orthorhombic PbSe (Cmcm) / HSE06@PBE / computed minimum direct band gap: 1.144 eV [experiment: PbSe (rocksalt, Fm-3m): smallest direct gap 0.29 eV (300 K)]
monoclinic AgGaSeTe (Cm), (010) face, slab thickness = 7.9 Å / r2SCAN+rVV10 (remark: doubtful: the gap is so narrow that the bands may be crossed or inverted) / computed minimum direct band gap: 0.352 eV
MgPbO2 (P4mm) / PBE0@PBE / computed minimum direct band gap: 3.354 eV
orthorhombic GeZrO4 (Cmmm) / DFT-PBEsol / computed minimum direct band gap: 1.255 eV
GeO2, (0001) thin film, approximately 10 Å thick, with S on the outermost O sites / DFT-PBE / computed minimum direct band gap: 1.897 eV
orthorhombic RbTlTe (Pnma) / HSE06@PBE / computed minimum direct band gap: 1.897 eV
beta-ZrI2, atomically thin sheet, 1L / r2SCAN+rVV10 / computed minimum direct band gap: 0.640 eV [experiment: bulk ZrI2 (β (WTe2 type), Pmn21): band gap 0.1 eV (approximate, electrical)]
In2CTe (R3m), (11-20) surface, 7.9 Å film / DFT (LDA) / computed minimum direct band gap: 0.717 eV
In2Al3Sb5 (R3m), (11-20) surface, 4.5 Å film / DFT-PBEsol / computed minimum direct band gap: 1.382 eV
Ga3PAs2 (Imm2) / DFT-PBEsol / computed minimum direct band gap: 0.847 eV
orthorhombic GaSBr (Pmmn), atomically thin sheet, 1L / DFT (LDA) / computed minimum direct band gap: 1.418 eV
wurtzite InSb, (11-20) face, slab thickness = 7.0 Å / DFT-PBE / computed minimum direct band gap: 1.094 eV [experiment: bulk InSb (cubic, F-43m): band gap 0.18 eV (300 K)]
TiO2(B), (001) face, slab thickness = 6.3 Å / DFT-PBE / computed minimum direct band gap: 2.738 eV [experiment: bulk TiO2 (anatase, I41/amd): smallest direct gap 3.98 eV (experiment quoted from earlier work)]
trigonal CaGaGeH (P3m1), (11-20) face, slab thickness = 8.3 Å / PBE0@PBE / computed minimum direct band gap: 1.851 eV
orthorhombic OsSnS (Pmn21), (100) face, slab thickness = 6.1 Å / PBE0@PBE (remark: doubtful: the step to a band edge, which was taken from another method's bands, may not hold here) / computed minimum direct band gap: 1.224 eV
carobbiite (KF), (001) face, slab thickness = 16.0 Å / DFT-HSE06 / computed minimum direct band gap: 6.727 eV [experiment: bulk KF (rocksalt, Fm-3m): band gap 10.7 eV]
monoclinic ordered Ga0.75Al0.25Sb (Cm), (010) face, slab thickness = 4.3 Å / DFT-PBEsol / computed minimum direct band gap: 1.276 eV
rhombohedral BiSbSe2Te (R3m), atomically thin sheet, N = 2 layers / HSE06@PBE / computed minimum direct band gap: 0.963 eV [experiment: bulk BiSbSe2Te (tetradymite solid solution, R-3m): band gap 0.3 eV (77 K, scanning tunneling spectroscopy)]
orthorhombic SnSi2Ge3 (Pmn21), (100) face, 4.0 Å film with H-terminated surfaces / DFT-PBEsol / computed minimum direct band gap: 1.962 eV
ZrTiO4 (I-4m2), (100) surface, 7.8 Å film / HSE03 / computed minimum direct band gap: 4.488 eV [experiment: bulk ZrTiO4 (alloy, Pbcn): band gap 3.65 eV (diffuse reflectance at room temperature)]
orthorhombic ordered ZnS0.5Se0.5 (Pmc21) / HSE06@PBE / computed minimum direct band gap: 2.583 eV
orthorhombic ordered Cd0.5Hg0.5S (Pmn21), (100) face, slab thickness = 4.2 Å / DFT (LDA) / computed minimum direct band gap: 1.905 eV
1T-HfS2 (P-3m1) / DFT-HSE06 / computed minimum direct band gap: 2.697 eV
monoclinic Sn3SSe5 (Cm), atomically thin sheet, N = 4 layers / DFT-HSE06 / computed minimum direct band gap: 1.392 eV [experiment: bulk Sn3SSe5 (alloy, P-3m1): optical gap 1.41 eV (300 K, piezoreflectance)]